Simulation summary

compound & symmetry & system & theory & remark & result & measured \\
\hline
TiPt6Pd & P4/mmm, no. 123 & at a pressure of 5 GPa & HSE & - & density of states within about 0.2 eV of the Fermi level 0.656 states/eV per atom & - \\
CrSnO4 & Cmmm & - & GGA-PBEsol & - & net moment 0.33 μB per atom & - \\
PbGe8Si3 & P3m1, no. 156 & sheared by +2.25% between the [1-100] and [11-20] axes & MACE-MPA-0 (machine-learned potential) & without LO-TO splitting & top optical phonon 348 cm⁻¹ & - \\
Zn2OS & I-42d, no. 122 & ε_biax = -3.6% in the (100) plane, all other strains zero & BEEF-vdW & - & energy relative to the unstrained cell 28.40 meV/atom; mean in-plane stress, positive in tension -8.347 GPa & - \\
GeSi3 & Pmmn, no. 59 & -1.5% (001) biaxial strain & PBEsol on HSE06 bands with spin–orbit coupling & doubtful & electron mobility at 300 K (mean over directions) 736.7 cm²/(V s); electron mobility at 300 K (in the strained plane, on average) 611.7 cm²/(V s); electron mobility at 300 K (normal to the strained plane) 986.7 cm²/(V s); hole mobility at 300 K (mean over directions) 2715 cm²/(V s); hole mobility at 300 K (in the strained plane, on average) 2789 cm²/(V s); hole mobility at 300 K (normal to the strained plane) 2565 cm²/(V s) & - \\
Mg5STe4 & I-4m2, no. 119 & - & HSE & - & theoretical band gap 3.04 eV & - \\
La2InGa3Al4 & Amm2 & - & PBEsol+SOC & - & theoretical band gap 0.00 eV & - \\
Cd2HgZnS4 & R3m, no. 160 & - & GGA-PBEsol & - & mean electron mass 0.08 electron masses & - \\
SnSi11 & P3m1, no. 156 & - & GGA-PBEsol & - & elastic constant C33 195.0 GPa; elastic constant C44 42.54 GPa; Poisson's ratio (Hill average) 0.258; Vickers hardness (empirical estimate) 7.538 GPa; longitudinal speed of sound in a polycrystal 7.375 km/s; transverse speed of sound in a polycrystal 4.211 km/s & - \\
LaAlSeS & Pm & +1.6% biaxial strain in the (001) plane, other dimensions held & GGA-PBEsol & without LO-TO splitting & top optical phonon 308 cm⁻¹ & - \\
CaAg2SeTe & P3m1, no. 156 & - & PET-OMAD-S (machine-learned potential) & - & elastic constant C44 15.63 GPa; Poisson's ratio (Hill average) 0.347; longitudinal speed of sound in a polycrystal 3.442 km/s; transverse speed of sound in a polycrystal 1.667 km/s; elastic Debye temperature 192.7 K & - \\
MgIr3 & Imm2, no. 44 & -0.75% (001) biaxial strain & MS-B86bl & - & density of states within about 0.2 eV of the Fermi level 0.451 states/eV per atom; mean Fermi velocity 5.606 10⁵ m/s; energy relative to the unstrained cell 2.741 meV/atom; mean in-plane stress, positive in tension -4.161 GPa & - \\
Ca2Mg3Al & R-3m & - & GGA-PBEsol & - & theoretical band gap 0.00 eV & - \\
zinc silicon nitride & P3m1, no. 156 & under uniaxial strain of +1.5% in the [11-20] direction & r²SCAN & - & energy relative to the unstrained cell 1.964 meV/atom; uniaxial stress, positive in tension 4.109 GPa & - \\
Hg3Zn2Te5 & I-4m2, no. 119 & under uniaxial strain of -1.2% in the [001] direction & HSE & - & theoretical band gap 0.69 eV & - \\
Ag2GaAlSe4 & I-42m, no. 121 & - & GGA-PBEsol & - & shear modulus (Hill average) 18.06 GPa; Young's modulus (Hill average) 49.32 GPa; elastic constant C11 71.91 GPa; elastic constant C12 53.33 GPa; elastic constant C13 54.03 GPa & - \\
Cs2TaOBrF4 & I4mm, no. 107 & - & HSE06+BSE & - & binding energy of the lowest direct exciton 2.469 eV; energy of the lowest bright exciton 4.305 eV; refractive index at 589 nm with excitons 1.629 & - \\
RbRaF6 & Pm-3, no. 200 & under uniaxial strain of -2% in the [001] direction & GGA-PBEsol & - & volume 17.2 Å³ per atom & - \\
MnZnSe2 & P-4m2 & - & r2SCAN+SOC & - & largest spin moment on one atom 4.209 μB; largest orbital moment on one atom, in size 0.014 μB & - \\
La2AgCd3 & P-6m2, no. 187 & - & GGA-PBEsol & - & resistivity times mean free path, ρλ (mean over directions) 17.45 10⁻¹⁶ Ω m²; resistivity times mean free path, ρλ (in the basal plane) 23.30 10⁻¹⁶ Ω m²; resistivity times mean free path, ρλ (along c) 11.62 10⁻¹⁶ Ω m²; Poisson's ratio (Hill average) 0.289; longitudinal speed of sound in a polycrystal 3.405 km/s; transverse speed of sound in a polycrystal 1.853 km/s & - \\
ScTi2Fe3 & P4/mmm, no. 123 & - & DFT-LDA & - & density of states within about 0.4 eV of the Fermi level 0.880 states/eV per atom & - \\
W3NbSi2C6 & P3m1, no. 156 & - & r²SCAN & - & energy of formation 0.25 eV per atom & - \\
Al2NP & R3m & at 5 GPa & PBEsol+D3(BJ) & - & volume 14.0 Å³ per atom & - \\
NaLaLi2Cl6 & R3, no. 146 & - & GGA-PBEsol & - & energy of formation -2.07 eV per atom & - \\
barium metaniobate & C2/m, no. 12 & - & HISS & - & theoretical band gap 5.88 eV & BaNb2O6 (C2221): band gap 3.84 eV (powder, diffuse reflectance) \\
Hf3Zr & Cmmm & - & LDA (VWN) & - & density of states within about 0.2 eV of the Fermi level 1.538 states/eV per atom; mean Fermi velocity 4.247 10⁵ m/s & - \\
post-aragonite strontium carbonate & - & - & GGA-PBEsol & - & theoretical band gap 4.50 eV & - \\
beta-tellurium trioxide & - & -3% (11-20) biaxial strain & optB88-vdW & - & volume 11.8 Å³ per atom & unstrained TeO3 (R-3c): volume 11.35 Å³/atom (diffraction) \\
LuMnNO & P4/mmm & - & DFT-LDA & not the ground state; doubtful: it includes the strain energy of another functional's geometry & energy of formation -1.73 eV per atom & - \\
SrGaAlTe4 & P4/nbm, no. 125 & lattice fixed to that of BaGaAlTe4 & LDA+SOC & - & theoretical smallest direct gap 0.726 eV & - \\
LaAuSi & Pmma, no. 51 & - & DFT-LDA & - & density of states within about 0.2 eV of the Fermi level 0.637 states/eV per atom & - \\
Ba4PtPd & C2/m, no. 12 & - & r²SCAN & - & lowest optical phonon at the zone centre (negative if imaginary) 37.49 cm⁻¹ & - \\